Computed values

compound & symmetry & case & method & remark & cell volume per atom [Å^3/atom] & experiment \\
\hline
PtS$_{2}$SnTe$_{2}$ & No. 44 & +1% uniaxial strain along [010] & DFT-PBEsol & - & 26 & - \\
CaFO & No. 12 & +3.6% biaxial strain in the (001) plane & DFT-HSE06 & - & 14 & - \\
Ta6AgAu & Pm-3 & - & SG4 & - & 17 & - \\
C$_{10}$H$_{10}$Br$_{6}$IN$_{2}$P & No. 12 & - & r2SCAN+D4 & - & 16 & - \\
CH$_{7}$Ga$_{3}$O & No. 2 & - & rVV10 & - & 14 & - \\
Cl$_{2}$PbSSr & No. 10 & - & rev-vdW-DF2 & - & 30 & - \\
AsGa$_{4}$P$_{2}$Sb & No. 156 & +1.5% biaxial strain in the (0001) plane & N12 & - & 23 & - \\
Cd$_{3}$HgS$_{2}$Te$_{2}$ & No. 6 & - & DFT-HSE06 & - & 30 & - \\
CdO$_{6}$SeSr$_{2}$ & No. 225 & - & SevenNet-0 (machine-learned potential) & - & 13 & - \\
CrIr$_{6}$Zr & No. 123 & - & DFT-HSE06 & doubtful & 15 & - \\
C$_{29}$H$_{23}$OP & No. 9 & at 2 GPa & HSE06+D3(BJ) & doubtful: the cell isn't fully relaxed & 9 & C29H23OP (Cc) at ambient pressure: volume = 10.57 Å³/atom (273 K, diffraction) \\
Cu$_{2}$GaSc$_{2}$ & No. 127 & +2.4% uniaxial strain along [110] & DFT-r2SCAN & - & 17 & - \\
Cd$_{4}$Pb$_{2}$Se$_{3}$Te$_{3}$ & No. 8 & - & DFT-PBEsol & - & 32 & - \\
rorisite (CaFCl) & P4/nmm & - & DFT-PBEsol & - & 17 & volume = 17.23 Å³/atom (diffraction) \\
Bi$_{3}$LaMo$_{4}$N$_{12}$ & No. 5 & - & DFT-PBEsol & - & 16 & - \\
Mg$_{4}$O$_{7}$Zn$_{3}$ & No. 166 & R-3m order with 29% unlike pairs & MACE-MPA-0+D3(BJ) (machine-learned potential) & - & 10 & - \\
As$_{2}$CCo$_{6}$ & No. 162 & at 10 GPa & DFT-HSE06 & doubtful & 12 & - \\
Ga2Al2B3As7 & R3m & - & DFT-r2SCAN & - & 19 & - \\
MoNTi & No. 109 & +1% uniaxial strain along [110] & DFT-r2SCAN & - & 12 & - \\
NbS$_{2}$ & No. 136 & - & DFT-r2SCAN & - & 20 & - \\
GeRhSc & No. 189 & - & DFT-HSE06 & - & 16 & - \\
Ge$_{4}$Pd & No. 152 & - & PET-OMat-S (machine-learned potential) & - & 19 & - \\
CaH$_{4}$K$_{2}$ & No. 139 & - & DFT-PBEsol & - & 19 & - \\
FeIr$_{2}$Nb & No. 123 & - & DFT-PBEsol & - & 14 & - \\
Pd7PbP2 & I4/mmm & -1.2% biaxial strain in the (001) plane & DFT-PBEsol & - & 15 & - \\
Nb$_{2}$PtS$_{6}$ & No. 12 & - & rev-vdW-DF2 & - & 19 & - \\
Hf$_{5}$Zn & No. 123 & - & MS-PBEl & - & 21 & - \\
CuHfInPt & No. 216 & - & DFT-r2SCAN & - & 17 & - \\
AgAl$_{3}$In$_{4}$ & No. 123 & - & DFT-r2SCAN & - & 21 & - \\
stibnite-type Bi$_{2}$S$_{3}$ & - & +1.5% biaxial strain in the (100) plane & PET-OMAD-S+D3(BJ) (machine-learned potential) & - & 23 & unstrained Bi2S3 (Pnma): volume = 24.91 Å³/atom (diffraction) \\
Ir3CuZn4 & Cmmm & - & DFT-PBEsol & doubtful: it relaxed to a cell whose proportions differ from the given one's by over 8% & 13 & - \\
Co$_{2}$CuZr$_{3}$ & No. 123 & +0.5% biaxial strain in the (001) plane & EAM (force field) & - & 16 & - \\